crystal & symmetry & system & experiment & theory & remark & result \\
\hline
Mg$_{2}$PbSnS$_{4}$ & #10 & - & - & GGA-PBEsol & doubtful & mean electron effective mass 0.30 electron masses \\
LaCuSb & P63/mmc & - & - & GGA-PBEsol & - & formation energy -0.80 eV per atom \\
Ge2SSe2Te & P3m1 & - & - & rev-vdW-DF2 & - & formation energy -0.14 eV per atom \\
SrNiSn$_{2}$Si & #107 & - & - & r²SCAN & - & lowest optical phonon at the zone centre (negative if imaginary) 98.32 cm⁻¹ \\
MoGe$_{2}$ & #180 & - & MoGe2 (Pnma): volume = 15.65 Å³/atom (diffraction) & CHGNet 0.3.0 (machine-learned potential) & - & volume 15.4 Å³ per atom \\
CaAg$_{2}$Se$_{2}$ & #139 & - & - & GGA-PBEsol & - & formation energy -0.73 eV per atom \\
TaNbAs$_{2}$P$_{2}$ & #1 & - & - & GGA-PBEsol & - & volume 16.6 Å³ per atom \\
fluorite-type PtSn$_{2}$ & - & - & - & PET-OMAD-S (machine-learned potential) & without LO-TO splitting & highest zone-center phonon frequency 142 cm⁻¹ \\
Ti$_{3}$Ta$_{2}$NbMn$_{3}$Ru$_{3}$ & #35 & - & - & r²SCAN & - & density of states within about 0.4 eV of the Fermi level 0.267 states/eV per atom \\
Pb$_{2}$SnCdSe$_{4}$ & #6 & with the lattice vectors of Pb$_{2}$SnZnSe$_{4}$ & - & r²SCAN & - & lowest optical phonon at the zone centre (negative if imaginary) 19.38 cm⁻¹; mean electronic relative permittivity 8.758; long-wavelength refractive index (mean over directions) 2.959 \\
HfAs2O6F2 & P-3m1 & - & - & TASK & - & mean electron effective mass 0.63 electron masses \\
Ta$_{4}$NbMo$_{2}$ & #65 & - & - & TM & - & density of states within about 0.4 eV of the Fermi level 0.899 states/eV per atom; energy of mixing from Ta4Nb3 and Ta4Mo3 in the P6/mmm structure -6.142 meV/atom \\
KInAg$_{2}$F$_{4}$ & #6 & - & - & LDA & - & volume 15.3 Å³ per atom \\
RbSnInBr$_{4}$Cl$_{2}$ & #5 & - & - & r2SCAN+D3(BJ) & - & lowest optical phonon at the zone centre (negative if imaginary) -27.67 cm⁻¹; mean electronic relative permittivity 3.253; long-wavelength refractive index (mean over directions) 1.804 \\
Rb$_{4}$HCl$_{2}$Br & #10 & +1% [100] uniaxial strain & - & GGA-PBEsol & - & volume 35.0 Å³ per atom \\
Zn$_{2}$Al & #139 & - & - & r²SCAN & - & density of states within about 0.2 eV of the Fermi level 0.235 states/eV per atom; mean Fermi velocity 14.65 10⁵ m/s \\